Simulation summary

Crystal  Space group  Case  expt.  Method  Remark  Result
tetragonal TiSe2  P42/mnm  -  -  PBEsol+DMFT  -  largest lasting moment of a d shell in the paramagnet 0.063 μB; largest instantaneous moment of a d shell 1.499 μB; mass enhancement of the quasiparticles 1.102
triclinic ZnGaAlSO3  P1  -  -  PBEsol+D3(BJ)  doubtful: it includes the strain energy of another functional's geometry  formation energy -1.76 eV/atom
SrPtAl3  I4mm  -  -  PET-OMAD-S (machine-learned potential)  -  bulk modulus 73 GPa
Ti2InC MAX phase  -  +2.4% (10-10) biaxial strain  unstrained Ti2InC (P63/mmc): c = 14.06 Å (X-ray diffraction), density = 6.19 g/cm³ (X-ray diffraction)  r2SCAN  -  lattice constant c 14.48 Å; density 5.925 g/cm³; mean distance to the nearest neighbour 2.356 Å; shortest distance from In to its first shell of neighbours 3.087 Å; longest distance from In to its first shell of neighbours 3.207 Å; strain normal to the (10-10) plane -0.919 %
cubic ZrRuS  F-43m  -  -  HSE06  -  computed band gap 0.70 eV
zinc-blende BP  F-43m  -2% uniaxial strain along [110]  BP (F-43m): smallest direct gap = 4.25 eV (film, photo- and electroreflectance)  r2SCAN  -  computed smallest direct gap 3.270 eV
tetragonal MgHfN2  I41/amd  -  -  r2SCAN  -  volume 11.1 Å³/atom
layered perovskite Rb2MgF4  -  -  -  PBEsol  -  lowest optical phonon at the zone centre (negative if imaginary) 79.64 cm⁻¹
monoclinic Ag6AsPS8  Pm  -1.6% strain applied along the [100] axis  -  CHGNet 0.3.0 (machine-learned potential)  without LO-TO splitting  highest zone-center phonon frequency 386 cm-1
CuAl3  P21/m  -  -  r2SCAN  -  density of states within about 0.2 eV of the Fermi level 0.314 states/eV per atom
tetragonal MgCd2HgSe4  I-42m  -  -  PET-MAD-S 1.6 (machine-learned potential)  -  lowest optical phonon at the zone centre (negative if imaginary) 34.24 cm⁻¹
tetragonal CaNiGeSi2  I4mm  -  -  HSE03  -  computed band gap 0.00 eV
trigonal Mn3Co4Ge2  P-3m1  -  -  PET-OMat-S (machine-learned potential)  without LO-TO splitting  highest zone-center phonon frequency 272 cm-1
MgSiO3 ilmenite  -  +4.5% [11-20]/[0001] shear strain  -  MACE-MPA-0 (machine-learned potential)  -  energy relative to the unstrained cell 5.382 meV/atom; shear stress 4.219 GPa
trigonal SrLaAg2Ge2  P-3m1  -  -  PBEsol  doubtful: it relaxed to a cell whose proportions differ from the given one's by over 8%  bulk modulus 60 GPa
tetragonal Mo4Ru3Al  P4/mmm  -  -  PET-OMAD-S (machine-learned potential)  without LO-TO splitting  highest zone-center phonon frequency 349 cm-1